Calculated properties

PET-MAD-S 1.6 (machine-learned potential) gives RhRuZr6 (space group I4/mmm) a B0 of 99 GPa. PET-OMat-S (machine-learned potential) gives NiCr3Ta2 (space group R-3m) a volume per atom of 13.6 A^3/atom. PBEsol gives InCo4Sc5 (space group P4/mmm) a total magnetic moment per atom of 0.12 μ_B/atom. HSE06 predicts that Al8Pt2Rh3Ir3 (space group Fmm2) (ordered Fmm2 structure with 71% unlike-atom pairs) (remark: doubtful: it includes the strain energy of another functional's geometry) has an E_rel (reference: Fmm2 ordering, 57% unlike pairs) of -5.263 meV atom⁻¹. HSE06 predicts that chalcopyrite AlCuSe2 (space group I-42d) (biaxially strained by +3% in the (100) plane) has a computed lowest direct bandgap of 2.186 eV, a hole eff. mass (directional harmonic avg.) of 0.446 m₀, an E(ε) − E(0) of 9.559 meV atom⁻¹ and an average in-plane stress (tensile positive) of 2.354 GPa. In experiments on unstrained AlCuSe2 (I-42d), the band gap is 2.61 eV (diffuse reflectance). PET-OMat-S (machine-learned potential) gives Lu3S4 (space group C2/m) a formation energy per atom of -2.06 eV per atom. PBEsol gives ZnSn2Cd2Se5 (space group R3m) a mean density of states in a window of roughly ±0.2 eV centred on EF of 0.115 states/eV per atom. GAM predicts that CoMn4Nb (space group F-43m) has a mean density of states in a window of roughly ±0.2 eV centred on EF of 0.824 states/eV per atom, a spin polarization near the Fermi level of 8.76 % and a largest atomic spin magnetic moment of 2.386 Bohr magnetons. r2SCAN gives FeRu2LaO6 (space group R3) (biaxially strained by +2.4% in the (0001) plane) an out-of-plane strain normal to (0001) of -3.575 %. r2SCAN gives ZnAl4As4S (space group R3m) an effective mass of electrons of 0.34 m₀. HSE06 predicts that GaCuPtSc (space group F-43m) has a formation energy per atom of -0.83 eV per atom. PET-MAD-S 1.6+D3(BJ) (machine-learned potential) gives TiZr2S3Se3 (space group R3) (+1% axial strain in the [11-20] direction) a volume per atom of 22.9 A^3/atom.